DFT results

[DFT-LDA] MoSeTe in P21/m, sheet, 1 layer: density of states within about 0.2 eV of the Fermi energy = 0.323 states/eV per atom
[DFT-LDA] C11b Cr2Al(100) surface, t_film = 8.9 Å (remark: doubtful): work function Φ = 4.21 eV
[SevenNet-l3i5+D3(BJ) (machine-learned potential)] α-LiErO2(001) surface, t_film = 7.8 Å: surface energy = 1.06 J/m²
[GGA-PBEsol] PtCoO2 delafossite(11-20) surface, t_film = 5.6 Å: density of states within about 0.2 eV of the Fermi energy = 0.605 states/eV per atom
[GGA-PBE] InGaPAs in R3m, neutral point defect V_Ga, 28-atom simulation cell: average nearest-neighbor outward relaxation at the defect site = -0.207 Å, maximum atomic displacement in the host lattice = 0.295 Å
[HSE06@PBE] cadmium mercury sulfide (CdHgS2) in Pca21, (100) surface plane, t_film = 10.8 Å: computed electronic band gap = 1.92 eV
[GGA-PBE] CaN2, (100) film, about 9 Å thick, with Sr for the outermost Ca: density of states within about 0.2 eV of the Fermi energy = 0.625 states/eV per atom
[GGA-PBE] palladium nickel silicide (PdNiSi2) in Pmn21, (100) surface plane, t_film = 5.1 Å: average nearest-neighbour interatomic distance = 2.302 Å, film thickness measured between the outermost atomic centers = 3.433 Å, min. internuclear distance = 2.248 Å
[GGA-PBE] AlBP2 in C2/m, (100) surface, 11.8 Å film: work function Φ = 5.26 eV
[GGA-PBE] TaMoS2Te2 in P-6m2, point defect Sb_Mo, 1 of 4 replaced (remark: doubtful: it includes the strain energy of another functional's geometry): energy of substitution = 2.75 eV
[PET-OMAD-S (machine-learned potential)] intermetallic TaMo(010) surface in Cmmm, t_film = 6.9 Å: surface energy = 2.79 J/m²
[r²SCAN] aluminum nitride (AlN): volume = 10.4 Å^3/atom [lab value: volume = 10.43 Å³/atom (diffraction)]
[GGA-PBEsol] TaMnSi4 in C2/m, (100) surface, 7.8 Å film: work function Φ = 4.74 eV
[rSCAN] Ta2TiGe2Si4 in C222 (remark: doubtful: it includes the strain energy of another functional's geometry): ΔE_f = -0.41 eV per atom
[GGA-PBEsol] Hf2CN in P4/mmm, S substituting for N, 25% S: density of states within about 0.4 eV of the Fermi energy = 0.251 states/eV per atom
[PBE+D3] indium gallium aluminum phosphide (In2Ga3AlP6) in P1, neutral point defect V_In (site 2 of 2), vs. pure elements, 24 atoms/cell (remark: doubtful: it includes the strain energy of another functional's geometry): formation energy E_f = 4.02 eV
[GGA-PBEsol] Hf2CO in R-3m, point defect Ti_Hf, 1 of 14 replaced: density of states within about 0.4 eV of the Fermi energy = 0.286 states/eV per atom
[GGA-PBE] tin silicide (Sn3Si5) in P-43m, neutral point defect V_Si (next to 1 Si and 3 Sn), 32-atom simulation cell, Sn-rich chemical potentials: formation energy E_f = 2.07 eV
[RPBE] yttrium scandium indium nitride (YSc2InN4) in P4mm, point defect Zr_Sc (site 1 of 2), 1 of 8 replaced: computed electronic gap between occupied and empty levels = 0.000 eV
[GGA-PBEsol] W3GeSi5 in Fmm2, neutral point defect V_W (next to 1 Ge and 9 Si), vs. pure elements, 27 atoms/cell: formation energy E_f = 3.19 eV
[PBEsol+D3(BJ)] magnesium zinc selenide (MgZnSe2) in P3m1, (11-20) surface plane, t_film = 8.3 Å: computed minimum direct band gap = 2.292 eV
[GGA-PBE] Zr2VSe6, sheet: magnetic moment = 0.13 μ_B/atom
[GGA-PBEsol] intermetallic IrCu3Al5(010) surface in Imm2, t_film = 13.0 Å: surface energy = 1.21 J/m²
[GGA-PBEsol] manganese ruthenium germanide (Mn2RuGe) in Ama2, (100) surface plane, t_film = 6.1 Å: average nearest-neighbour interatomic distance = 2.487 Å, film thickness measured between the outermost atomic centers = 4.549 Å, min. internuclear distance = 2.445 Å
[GGA-PBE] thortveitite-type In2Ge2O7(110) surface in C2/m, t_film = 16.0 Å: valence band maximum below the vacuum level = 7.36 eV
[GGA-PBEsol] trigonal Cs3Sb2Cl9 in P321: lattice parameter a = 7.525 Å, cell length c = 9.221 Å [lab value: a = 7.633, c = 9.345 Å (diffraction)]
[HSE06@PBE] PbSnSTe(11-20) surface in R3m, t_film = 6.6 Å: computed electronic band gap = 0.79 eV
[GGA-PBE] SnSi3C2Ge2 in P3m1: volume = 17.4 Å^3/atom
[HSE06@PBE] InAl2P2As(11-20) surface in P3m1, t_film = 8.0 Å: computed minimum direct band gap = 2.225 eV
[PBE+D3] In3PAsSb(11-20) surface in P3m1, t_film = 8.9 Å: CBM depth below vacuum = 3.85 eV
[GGA-PBEsol] silver oxide (Ag2O), (111)-cut slab, roughly 11 angstroms thick: CBM depth below vacuum = 4.66 eV
[PBE+D3(BJ)] W4S7Te in P3m1, point defect Cl_S (site 2 of 7), 1 of 21 replaced: lattice parameter a = 3.194 Å, cell length c = 24.74 Å, ⟨d⟩ from the doped site to its 3 NNs = 2.541 Å, ΔV/V (per-atom volumes) = 0.363 %